DFT results

Formula; Space group; System; Functional; Remark; Result; experiment
K₄CuAgP₂; C2/m, No. 12; +1.5% equibiaxial strain in (100), other strain components zero; DFT (PBE); -; theoretical E_g (direct) 1.270 eV; -
Sn₂HgSeTe₂; P3̄m1, No. 164; -0.5% biaxial strain parallel to (0001); DFT (PBE); -; "lattice constant a 4.398 Å; cell parameter along the c axis 10.63 Å; D_calc 7.200 g cm⁻³; avg. NN distance r_NN 3.076 Å; d_min(Hg–first shell) 3.113 Å; longest Hg–X distance (X = first-shell neighbor) 3.113 Å"; -
PdNi; P3̄m1, No. 164; -; DFT (PBE); -; net magnetization 0.49 Bohr magnetons per atom; -
FeNiB₂; Cm, No. 8; -; MACE-MPA-0 (machine-learned potential); -; energy relative to the ordered Pmn21 structure -0.994 meV/atom; -
AuCu₃Sb₄; P2/m, No. 10; -; PET-OMAD-S (machine-learned potential); -; lowest optical-branch frequency at the BZ center (negative for an imaginary mode) 42.05 cm^-1; -
chalcopyrite ZnSiAs₂; -; -2% biaxial strain parallel to (001); DFT (PBEsol); doubtful; ε_s 14.4; -
BiVSe4; Cm; at 0.5 GPa; DFT-LDA; -; "average DOS within approximately ±0.2 eV of the Fermi level 0.567 states/eV per atom; highest spin moment of any atom 0.000 μ_B"; -
Li₂AuSn; F4̄3m, No. 216; -; SevenNet-l3i5 (machine-learned potential); -; mean atomic volume 17.5 Å³ per atom; volume 16.68 Å³/atom (diffraction)
ordered PtNiSi₀.₅Ge₁.₅; Pm, No. 6; -; MACE-MPA-0 (machine-learned potential); -; "G_H 54.73 GPa; isotropic Young's modulus in the Voigt–Reuss–Hill (VRH) scheme 145.5 GPa"; -
SnPtS4; P2/m; -; mBJ; -; electron effective mass 0.55 m₀; -
CoNiCu; I4mm, No. 107; -; SevenNet-0 (machine-learned potential); -; mean atomic volume 11.3 Å³ per atom; -
Bi₂RuAlO₆; P4/mmm, No. 123; -; r2SCAN meta-GGA; -; net magnetization 0.13 Bohr magnetons per atom; -
SrCaH4; Pmn21; -; DFT (PBEsol); -; formation energy per atom -0.60 eV/atom; -
CaF2-type CoSi₂; -; -; GFN1-xTB (tight binding); -; lowest optical-branch frequency at the BZ center (negative for an imaginary mode) 308.2 cm^-1; -
HfO2; Pca21; -0.8% uniaxial strain along [010]; DFT (PBEsol); -; "E(ε) − E(0) 0.713 meV/atom; uniaxial normal stress (compression negative) -2.591 GPa"; -
Co₄InBi; P6̄m2, No. 187; at 6 GPa; SCAN; doubtful: the cells may be in different spin or electronic states, so their differences needn't come from the stated change; net magnetization 0.73 Bohr magnetons per atom; -
RbLaHfZrO6; Cm; -; HSE06@PBE; -; theoretical band-gap energy 5.25 eV; -
SrZrN2; R-3m; -0.8% biaxial strain in the (0001) plane; DFT (PBE); -; "E(ε) − E(0) 2.198 meV/atom; avg. in-plane stress (+ = tension) -2.915 GPa"; -
NbMoRuCo; Pmmm, No. 47; +1% biaxial strain parallel to (100); PET-OMat-S (machine-learned potential); -; mean atomic volume 14.6 Å³ per atom; -
GaAlN2; P3m1; -; DFT (PBE); -; harmonic average of the effective mass of holes over crystal directions 0.664 m₀; -
HfZrTiN₃; P3m1, No. 156; +3% biaxial strain parallel to (0001); DFT (PBEsol); -; "E(ε) − E(0) 27.15 meV/atom; avg. in-plane stress (+ = tension) 13.16 GPa"; -
MnP-type NiGe; -; -; r2SCAN meta-GGA; -; K_0 149 GPa; -
LiBrF; I4/mmm, No. 139; -; DFT (PBEsol); -; mean atomic volume 17.0 Å³ per atom; -
h-BN; P6₃/mmc, No. 194; -2.4% biaxial strain parallel to (0001); rVV10; -; "lattice constant a 2.459 Å; cell parameter along the c axis 6.628 Å; D_calc 2.375 g cm⁻³; avg. NN distance r_NN 1.420 Å; d_min(B–first shell) 1.420 Å; longest B–X distance (X = first-shell neighbor) 1.420 Å"; "unstrained BN (hexagonal, P63/mmc): density 2.2 g/cm³; unstrained BN (hexagonal, graphite-like, P63/mmc): a = 2.504, c = 6.674 Å"
cubic perovskite LaAlO₃; -; -; DFT (PBE); -; "lattice constant a 3.812 Å; D_calc 6.410 g cm⁻³; avg. NN distance r_NN 2.064 Å; d_min(Al–first shell) 1.906 Å; longest Al–X distance (X = first-shell neighbor) 1.906 Å"; "a = 3.78 Å (perovskite); LaAlO3 (pseudocubic perovskite, R-3c): density 6.51 g/cm³ (single crystal, 298 K)"
SrAl₂SnO₆; P4/mmm, No. 123; at 8 GPa; SevenNet-0 (machine-learned potential); -; mean atomic volume 10.2 Å³ per atom; -
Ba2ScTaO6; Pmm2; -; rSCAN; doubtful: it includes the strain energy of another functional's geometry; formation energy per atom -3.42 eV/atom; -
ordered TaAs₀.₅P₀.₅; Imm2, No. 44; -2.25% equibiaxial strain in (001), other strain components zero; DFT-LDA; doubtful; average DOS within approximately ±0.2 eV of the Fermi level 0.134 states/eV per atom; -
GeC₃O₈; C2, No. 5; +4.5% biaxial strain parallel to (001); GLLB-SC; -; harmonic average of the effective mass of holes over crystal directions 2.067 m₀; -
ordered Hf₀.₂₅Ti₀.₅Zr₀.₂₅Si; Pmmm, No. 47; -; r2SCAN meta-GGA; -; "D_calc 6.178 g cm⁻³; avg. NN distance r_NN 2.695 Å; lattice constant a 3.775 Å; b-axis lattice constant 4.405 Å; cell parameter along the c axis 7.723 Å; Zr-site bond length averaged over the 12 nearest neighbours 2.850 Å"; -
LaNiCd; Pnma; -; DFT (PBE); -; net magnetization 0.00 Bohr magnetons per atom; -
ordered Ti₀.₂₅Zr₀.₇₅O₂; I4/mmm, No. 139; -; r2SCAN meta-GGA; -; "D_calc 5.894 g cm⁻³; avg. NN distance r_NN 2.145 Å; lattice constant a 5.023 Å; cell parameter along the c axis 10.04 Å; Ti-site bond length averaged over the 8 nearest neighbours 2.130 Å"; -